| Formula | Symmetry | Case | experiment | Theory | Result |
|---|---|---|---|---|---|
| hexagonal InTe (indium monotelluride) | P63/mmc, #194 | - | - | PBE+D3(BJ) | elastic stiffness c33 35.27 GPa; elastic stiffness c44 8.82 GPa; Voigt-Reuss-Hill Poisson ratio ν_VRH 0.265 |
| trigonal Ga3P2As | P3m1, #156 | - | - | LDA | elastic stiffness c33 174.2 GPa; elastic stiffness c44 46.31 GPa |
| tetragonal KBiHf2O6 (potassium bismuth hafnium oxide) | P4/mmm, #123 | - | - | GGA-PBE | elastic stiffness c33 350.6 GPa; elastic stiffness c44 66.82 GPa; Voigt-Reuss-Hill Poisson ratio ν_VRH 0.279; longitudinal acoustic velocity (polycrystalline average) 5.771 km/s; shear sound speed (polycrystalline) 3.194 km/s; θD from the mean sound velocity 437.7 K |
| wurtzite gallium phosphide | P63mc, #186 | - | GaP (F-43m): Poisson's ratio = 0.305 (298 K), Vickers hardness = 9.4 GPa (50 g load), longitudinal speed of sound = 6.3 km/s, transverse speed of sound = 3.75 km/s | GGA-PBE | elastic stiffness c33 174.0 GPa; elastic stiffness c44 41.75 GPa; Voigt-Reuss-Hill Poisson ratio ν_VRH 0.228; HV (empirical estimate) 7.664 GPa; longitudinal acoustic velocity (polycrystalline average) 5.992 km/s; shear sound speed (polycrystalline) 3.557 km/s |
| trigonal AlGa2P3 (aluminum gallium phosphide) | P3m1, #156 | lattice fixed to that of AlGa2As3 | - | GGA-PBEsol | elastic stiffness c33 120.0 GPa; elastic stiffness c44 40.75 GPa; Voigt-Reuss-Hill Poisson ratio ν_VRH 0.143; longitudinal acoustic velocity (polycrystalline average) 5.859 km/s; shear sound speed (polycrystalline) 3.782 km/s; θD from the mean sound velocity 435.9 K |
| hexagonal BP (boron phosphide) | P-6m2, #187 | - | - | rev-vdW-DF2 | elastic stiffness c33 27.60 GPa; elastic stiffness c44 6.39 GPa |
| Na3As-type sodium antimonide | - | - | - | LDA | elastic stiffness c33 54.90 GPa; elastic stiffness c44 9.27 GPa; Voigt-Reuss-Hill Poisson ratio ν_VRH 0.243; longitudinal acoustic velocity (polycrystalline average) 3.801 km/s; shear sound speed (polycrystalline) 2.215 km/s; θD from the mean sound velocity 242.6 K |
| wurtzite aluminum arsenide | P63mc, #186 | - | AlAs (F-43m): Knoop hardness = 5 GPa, longitudinal speed of sound = 5.7 km/s (approximate, derived from GaAs/AlAs superlattice line frequencies with elastic model, along growth axis, Raman folded acoustic phonons); AlAs (zincblende, F-43m): Poisson's ratio = 0.26 | PBE+D3(BJ) | elastic stiffness c33 151.4 GPa; elastic stiffness c44 32.24 GPa; Voigt-Reuss-Hill Poisson ratio ν_VRH 0.268; HV (empirical estimate) 6.005 GPa; longitudinal acoustic velocity (polycrystalline average) 5.816 km/s; shear sound speed (polycrystalline) 3.276 km/s |
| hexagonal BN (boron nitride) | P63/mmc, #194 | - | C33 = 27 GPa (hexagonal layered, inelastic x-ray scattering), C44 = 7.7 GPa (hexagonal layered, inelastic x-ray scattering) | rVV10 | elastic stiffness c33 36.16 GPa; elastic stiffness c44 2.97 GPa |
| rutile-type silica | - | - | C33 = 776 GPa (stishovite (rutile structure), 298 K), C44 = 252 GPa (stishovite (rutile structure), 298 K), Poisson's ratio = 0.217 (stishovite, 298 K, isotropic aggregate average from single-crystal elastic constants), longitudinal speed of sound = 11.9 km/s (stishovite), transverse speed of sound = 7.405 km/s (stishovite, single crystal, 298 K, Hill average from single-crystal constants, Brillouin scattering), Debye temperature = 1152 K (stishovite, 298 K) | LDA | elastic stiffness c33 742.1 GPa; elastic stiffness c44 252.0 GPa; Voigt-Reuss-Hill Poisson ratio ν_VRH 0.215; longitudinal acoustic velocity (polycrystalline average) 11.86 km/s; shear sound speed (polycrystalline) 7.144 km/s; θD from the mean sound velocity 1190 K |
| trigonal Sc2YN3 (scandium yttrium nitride) | P-3m1, #164 | - | - | GGA-PBEsol | elastic stiffness c33 400.8 GPa; elastic stiffness c44 147.8 GPa |
| hexagonal ThZn2 intermetallic | P6/mmm, #191 | - | - | GGA-PBEsol | elastic stiffness c33 87.92 GPa; elastic stiffness c44 42.46 GPa; Voigt-Reuss-Hill Poisson ratio ν_VRH 0.298; longitudinal acoustic velocity (polycrystalline average) 3.771 km/s; shear sound speed (polycrystalline) 2.021 km/s; θD from the mean sound velocity 245.1 K |
| trigonal PbSi3C2Ge2 | P3m1, #156 | - | - | GFN1-xTB (tight binding) | elastic stiffness c33 139.1 GPa; elastic stiffness c44 7.29 GPa |
| hcp palladium | - | - | Pd (Fm-3m): Poisson's ratio = 0.39 (polycrystal, 295 K), longitudinal speed of sound = 4.68 km/s; Pd (fcc, Fm-3m): transverse speed of sound = 1900 m/s; Pd (phase not stated): Debye temperature = 274 K (low temperature limit) | GGA-PBE | elastic stiffness c33 250.4 GPa; elastic stiffness c44 26.50 GPa; Voigt-Reuss-Hill Poisson ratio ν_VRH 0.404; longitudinal acoustic velocity (polycrystalline average) 4.314 km/s; shear sound speed (polycrystalline) 1.734 km/s; θD from the mean sound velocity 235.2 K |
| In2AlP3 | P3m1 | - | - | r²SCAN | elastic stiffness c33 145.7 GPa; elastic stiffness c44 34.24 GPa; Voigt-Reuss-Hill Poisson ratio ν_VRH 0.276; HV (empirical estimate) 5.913 GPa; longitudinal acoustic velocity (polycrystalline average) 5.587 km/s; shear sound speed (polycrystalline) 3.110 km/s |
| β-copper(I) tetraiodomercurate(II) | I-42m, #121 | - | - | LDA | elastic stiffness c33 36.25 GPa; elastic stiffness c44 14.02 GPa; Voigt-Reuss-Hill Poisson ratio ν_VRH 0.369; longitudinal acoustic velocity (polycrystalline average) 2.693 km/s; shear sound speed (polycrystalline) 1.227 km/s; θD from the mean sound velocity 133.7 K |